{"formula": "BAlSb2", "sg": "R3m", "xc": "DFT (LDA)", "volume per atom [Å³ per atom]": 22.8}
{"formula": "PbSiO4", "sg": "Pmn21", "xc": "DFT (LDA)", "volume per atom [Å³ per atom]": 10.5}
{"formula": "Ni2Pt4Si3", "sg": "Amm2, no. 38", "xc": "DFT (PBEsol)", "volume per atom [Å³ per atom]": 13.5}
{"formula": "TiW2", "sg": "C2/m, no. 12", "xc": "EAM (force field)", "volume per atom [Å³ per atom]": 16.5}
{"formula": "MgO4Zn3", "sg": "Imm2, no. 44", "xc": "DFT (PBEsol)", "volume per atom [Å³ per atom]": 11.2}
{"formula": "zinc-blende SiGe", "sg": "F-43m", "xc": "DFT (LDA)", "volume per atom [Å³ per atom]": 21.1}
{"formula": "CsO2Rb", "sg": "Imm2, no. 44", "xc": "DFT (PBEsol)", "volume per atom [Å³ per atom]": 23.6}
{"formula": "tetragonal zirconium trialuminide", "xc": "DFT (r2SCAN)", "volume per atom [Å³ per atom]": 17.2, "experimental value": "volume 17.34 Å³/atom (diffraction)"}
{"formula": "Cd6S2SeTe3", "sg": "Cm, no. 8", "xc": "DFT (PBEsol)", "volume per atom [Å³ per atom]": 29.8}
{"formula": "CdSe2Zn", "sg": "P-4m2, no. 115", "xc": "MACE-MPA-0+D3(BJ) (machine-learned potential)", "volume per atom [Å³ per atom]": 24.9}
{"formula": "AuCuIn", "sg": "Cmcm, no. 63", "xc": "DFT (PBE)", "volume per atom [Å³ per atom]": 17.6}
{"formula": "In9AlGa2Te3Se9", "sg": "P31m", "xc": "PET-OMAD-S+D3(BJ) (machine-learned potential)", "volume per atom [Å³ per atom]": 27.7}
{"formula": "HgTe (mercuric telluride)", "sg": "P3221, no. 154", "xc": "DFT (PBE)", "volume per atom [Å³ per atom]": 33.1, "experimental value": "HgTe (F-43m): volume 33.50 Å³/atom (diffraction)"}
{"formula": "Bi2O6Zn", "sg": "Pmn21, no. 31", "xc": "DFT (PBE)", "volume per atom [Å³ per atom]": 14.0}
{"formula": "CdZn2TeSe2", "sg": "P3m1", "xc": "Stillinger-Weber (force field)", "volume per atom [Å³ per atom]": 26.2}
{"formula": "CoMoTi", "sg": "Ima2, no. 46", "xc": "DFT (PBEsol)", "volume per atom [Å³ per atom]": 13.7}